Simulation summary

monoclinic ordered LaP$_{0.25}$As$_{0.25}$Sb$_{0.5}$ in P2/m (-0.5% uniaxial strain along [001]) was studied in PET-OMat-S (machine-learned potential), where its V/N equals 31.6 Å3/atom.
Within HSE06, monoclinic ordered CuInS$_{0.5}$Te$_{1.5}$ in C2 is found to have a V/N of 28.1 Å3/atom.
Na6S2Se in I4/mmm was studied in PET-OMat-S (machine-learned potential), where its V/N equals 24.7 Å3/atom.
monoclinic Ga$_{2}$AgCuBr$_{8}$ in C2 was studied in r2SCAN, where its V/N equals 31.8 Å3/atom.
rhombohedral ordered In$_{0.25}$Al$_{0.75}$As$_{0.5}$Sb$_{0.5}$ in R3m (-1.5% biaxial strain in the (0001) plane) was studied in r2SCAN+SOC, where its V/N equals 26.9 Å3/atom.
cubic ZnBe$_{3}$Se$_{4}$ in P$\bar{4}$3m was studied in GFN1-xTB (tight binding), where its V/N equals 18.7 Å3/atom.
In experiments on SiP (Cmc21) at ambient pressure, the volume is 20.64 Å³/atom (293 K, diffraction). rhombohedral SiP in R$\bar{3}$m (at 3 GPa) was studied in HSE06+D3(BJ), where its V/N equals 18.1 Å3/atom.
Within PBEsol, orthorhombic ordered Al$_{0.5}$Ga$_{0.5}$Pd in Cmcm is found to have a V/N of 14.2 Å3/atom.
trigonal ordered Sc$_{0.25}$Al$_{0.75}$N in P3m1 was studied in PET-MAD-S 1.6 (machine-learned potential), where its V/N equals 11.4 Å3/atom.
orthorhombic PtAgRuTi in Pmmm was studied in AM05, where its V/N equals 14.7 Å3/atom.
cubic Zn$_{2}$Si in Fm$\bar{3}$m (+2% biaxial strain in the (001) plane) was studied in PBEsol, where its V/N equals 16.6 Å3/atom.
Within PET-OMat-S (machine-learned potential), Ga3AlN4 in Amm2 (-1.5% uniaxial strain along [001]) is found to have a V/N of 11.4 Å3/atom.
Within LDA, trigonal AlRbSbH in P3m1 is found to have a V/N of 24.8 Å3/atom.
monoclinic ordered Zn$_{0.2}$Cd$_{0.2}$Hg$_{0.6}$S$_{0.2}$Te$_{0.8}$ in Cm was studied in LDA, where its V/N equals 30.8 Å3/atom.
AgAuO2 in Pmmm was studied in PBEsol, where its V/N equals 14.7 Å3/atom.
tetragonal GaKGeS$_{4}$ in I$\bar{4}$ was studied in r2SCAN, where its V/N equals 25.9 Å3/atom.
Ti2Ta2Mn in Fmmm was studied in r2SCAN, where its V/N equals 16.0 Å3/atom.
NbW2RuC4 in Cmm2 was studied in HSE06, where its V/N equals 10.3 Å3/atom.
trigonal ordered AlAs$_{0.5}$Sb$_{0.5}$ in P3m1 (-0.5% biaxial strain in the (0001) plane) was studied in PBEsol, where its V/N equals 25.7 Å3/atom.
IrCoNi2Si2 in P4mm was studied in r2SCAN, where its V/N equals 11.8 Å3/atom.
Au4BC in P4/mmm was studied in OFR2, where its V/N equals 14.9 Å3/atom.
Within PET-OMat-S (machine-learned potential), cubic perovskite MoBaO$_{3}$ (+1% uniaxial strain along [001]) is found to have a V/N of 14.2 Å3/atom.
Within SevenNet-0+D3(BJ) (machine-learned potential), hexagonal PdBaO$_{3}$ in P6$_{3}$mc is found to have a V/N of 15.1 Å3/atom.
Within SevenNet-l3i5 (machine-learned potential), monoclinic ScLu$_{3}$N$_{2}$O$_{3}$ in Cm is found to have a V/N of 14.3 Å3/atom.
Experimentally, Zn2GeO4 (R-3) has a volume of 13.41 Å³/atom (diffraction). Within SevenNet-l3i5 (machine-learned potential), cubic spinel Zn2GeO4 in Fd-3m is found to have a V/N of 10.8 Å3/atom.
MoTiW2Te8 in Pmm2, no. 25 was studied in rVV10, where its V/N equals 26.9 Å3/atom.
Within MACE-MPA-0 (machine-learned potential), orthorhombic ordered Mg$_{0.2}$Zn$_{0.8}$Se$_{0.2}$Te$_{0.8}$ in Imm2 is found to have a V/N of 29.5 Å3/atom.
Experiment gives NaBr (Fm-3m) a volume of 26.64 Å³/atom (diffraction). rock-salt NaBr in Fm$\bar{3}$m was studied in PET-MAD-S 1.6 (machine-learned potential), where its V/N equals 26.3 Å3/atom.
quaternary Heusler SnNiCoMn (+0.5% biaxial strain in the (001) plane) was studied in AM05, where its V/N equals 13.1 Å3/atom.
Ba2ScAsS3O3 in Fmm2 was studied in vdW-DF2, where its V/N equals 21.1 Å3/atom.
Experimentally, SrCN2 (R-3m) at ambient pressure has a volume of 17.12 Å³/atom (293 K, diffraction). Within PBEsol, beta-SrCN2 in R-3m (at 2 GPa) is found to have a V/N of 16.4 Å3/atom.
Within r2SCAN+rVV10, orthorhombic ordered Mg$_{0.4}$Cd$_{0.4}$Hg$_{0.2}$Se in Imm2 is found to have a V/N of 27.5 Å3/atom.